Calculated properties

Compound & Space group & System & expt. & Method & Result \\
\hline
TaNbV2O8 & P-1 & no spin & - & GGA-PBE & cell volume per atom 11 Å³/atom \\
SnSiGe2 & P3m1 & +0.75% biaxial strain in the (0001) plane & - & GFN1-xTB (tight binding) & strain energy per atom 0.835 meV per atom; average in-plane stress (σ_xx + σ_yy)/2 (tensile > 0) 0.805 GPa \\
silicon diselenide (SiSe2) & #5 & ε_biax = -1% in the (001) plane & unstrained SiSe2 (Ibam): volume 28.25 Å³/atom (diffraction) & PET-OMAD-S (machine-learned potential) & cell volume per atom 30 Å³/atom \\
ordered GaTe0.5Se0.5 & #156 & ε_biax = +0.8% in the (0001) plane & GaTe0.5Se0.5 (alloy, monoclinic, C2/m): band gap 1.8 eV (nanostructure, photoluminescence) & HSE06@PBE & calculated E_gap 0.8 eV \\